Computed values

formula, space group, system, functional, remark, result, measured
Cd1 Pb1 Se4 Sn2, #12, -, DSH+SOC, -, calculated smallest direct gap 0.673 eV, -
Be2 Mg1 S4 Zn1, #111, (001)-plane biaxial strain: +2%, HSE06, -, volume 17.9 Å³/atom, -
Al1 In1 Se2, #9, -, DD-r2SCANH, -, calculated band gap 2.04 eV, -
SOBr2, P21/m, -, PBEsol+D3, doubtful: it relaxed to a cell whose proportions differ from the given one's by over 8%, energy of formation -0.68 eV/atom, -
RbLuSe2, R-3m, -, PBEsol, -, volume 28.5 Å³/atom, "volume 29.06 Å³/atom (153 K, diffraction)"
C1 N3 V2 Zr2, #6, -, PET-MAD-S 1.6 (machine-learned potential), -, bulk modulus 217 GPa, -
Ge2Si3, Cm, -, r2SCAN, without LO-TO splitting, top optical phonon 497 cm-1, -
Li1 Rh1 Sb1 Sc1, #216, -, optB88-vdW, -, volume 16.9 Å³/atom, -